| Formula | Symmetry | Case | Theory | Ionization potential (IP) [eV] | experimental value |
|---|---|---|---|---|---|
| NbYO4 | P2/c | (001) surface, 5.3 Å thick film | WC | 7.26 | - |
| CaCN2 | R-3m | (11-20) surface, 5.6 Å thick film | LDA | 4.20 | - |
| alpha-GeS | - | sheet, 1L nanosheet | HSE06@PBE | 5.43 | GeS (orthorhombic (GeS-type, Pnma)): ionisation energy = 5.7 eV (photoemission) |
| SnS | Pnma | (010) surface, 4.0 Å film | HSE06@PBE | 5.56 | SnS (Pnma): ionisation energy = 4.71 eV (single crystal, 300 K, XPS) |